tetragonal W₂Os₅SiB₂ (space group P4/mbm) | DFT-PBE | net spin moment 0.0 μ_B/atom
monoclinic cobalt phosphosulphide (space group P2₁/c) | hybrid DFT (HSE06) | calculated direct band gap 1.83 eV
orthorhombic MgIrBe (space group Pnma) | DFT-PBE | net spin moment 0.0 μ_B/atom
cubic CoMnI (space group F4̄3m) | r²SCAN+rVV10 | largest atomic magnetic moment 3.80 μB | saturation magnetization 1.13 T | magnitude of the spin polarisation P at the Fermi energy 76 % | energy gain of the FM state over the most stable alternative spin configuration 84 meV per magnetic atom
monoclinic CsLiCd₃O₄ (space group Pm) | DFT (r2SCAN) | calculated electronic band gap 1.2 eV
monoclinic Cs₂NaLi₂I₅ (space group C2/m) | r²SCAN+rVV10 | mass density 3.99 g/cm^3 | energy relative to the most stable decomposition products -7 meV per atom | energy of cohesion 2.89 eV per atom
Mn3C (space group Pnma) | DFT-PBE | cell volume per atom 9 A^3/atom
Ni2Si (space group P-62m) | DFT (r2SCAN) | net spin moment 0.0 μ_B/atom
elpasolite Cs₂KScCl₆ (space group Fm3̄m) | r²SCAN+rVV10 | calculated direct band gap 4.56 eV
tetragonal La₂Au₂In (space group P4/mbm) | DFT (r2SCAN) | mass density 9.77 g/cm^3 | energy relative to the most stable decomposition products -19 meV per atom | energy of cohesion 4.32 eV per atom | density of states at the Fermi level 0.68 per eV per atom
BaPtO3 (space group P63/mmc) | DFT (r2SCAN) | net spin moment 0.0 μ_B/atom
Hg4OF2 (space group Cc) | hybrid DFT (HSE06) | calculated direct band gap 2.36 eV
LaAc3Fe4O12 (space group Im-3m) | hybrid DFT (HSE06) | cell volume per atom 12 A^3/atom
wurtzite-derived Zn₂PN₃ | DFT-PBE | calculated electronic band gap 2.5 eV; vs measured: optical gap 3.7 eV (at an unstated temperature, by diffuse reflectance spectroscopy, on a powder)
HfSnCl6 (space group P-31c) | r²SCAN+rVV10 | cell volume per atom 27 A^3/atom
cubic In₂HfCl₆ (space group Fm3̄m) | r²SCAN+rVV10 | net spin moment 0.0 μ_B/atom
monoclinic Sr₂Sn(OH)₈ (space group P2₁/c) | r²SCAN+rVV10 | net spin moment 0.0 μ_B/atom
hexagonal Na₅LiSbP (space group P6̄m2) | DFT (r2SCAN) | ε∞ (r2SCAN) 6.59
monoclinic monofluorosilane (space group P2₁/c) | r²SCAN+D4 | net spin moment 0.0 μ_B/atom
orthorhombic CsCuO (space group Cmcm) | DD-RSH-CAM with spin-orbit coupling | calculated electronic band gap 3.7 eV
CdI2-type vanadous chloride | DFT-PBE | largest atomic magnetic moment 2.32 μB | saturation magnetization 0.00 T | energy gain of the FM state over the most stable alternative spin configuration -90 meV per magnetic atom
monoclinic Cs₂BiSbSe₄ (space group P2₁) | hybrid DFT (HSE06) | calculated direct band gap 1.97 eV
monoclinic Cu₂PdCl₄ (space group C2/m) | hybrid DFT (HSE06) | calculated direct band gap 1.47 eV
Ba4Fe4O9 (space group Cmm2) | r²SCAN+U | formation energy from the elements -2.3 eV per atom
tetragonal EuNi₂P₂ (space group I4/mmm) | DFT-PBE | cell volume per atom 15 A^3/atom; vs measured: volume 14.68 Å³/atom (diffraction)
trigonal Li₂SnN₂ (space group P3̄m1) | DFT (r2SCAN) | bulk modulus K 127 GPa
Rb2TlSbCl6 (space group Fm-3m) | hybrid DFT (HSE06) | calculated direct band gap 1.99 eV
tetragonal La₃Si₂ (space group P4/mbm) | DFT (r2SCAN) | cell volume per atom 28 A^3/atom
monoclinic ordered BiBr₀.₅Cl₂.₅ (space group Cm) | DFT-PBE | formation energy from the elements -1.0 eV per atom
In4AsP3 (space group I-42m) | G0W0 from r²SCAN | lowest direct QP gap from one-shot GW starting from r2SCAN 1.10 eV | energy of the minimum direct gap above Eg in r²SCAN-based G₀W₀ 0.00 eV
tetragonal iron dioxide (space group I4̄2d) | DFT (r2SCAN) | mass density 3.28 g/cm^3 | energy relative to the most stable decomposition products 256 meV per atom | energy of cohesion 4.61 eV per atom | density of states at the Fermi level 0.12 per eV per atom
tetragonal Ca₂Eu₃Br₄F₆ (space group I4mm), U: 5, valence: 2 | r²SCAN+U, with Eu²⁺ and U = 5 eV | highest filled 4f level in r2SCAN+U 1.9 eV | bottom of the unoccupied 4f states (r2SCAN+U) 12.5 eV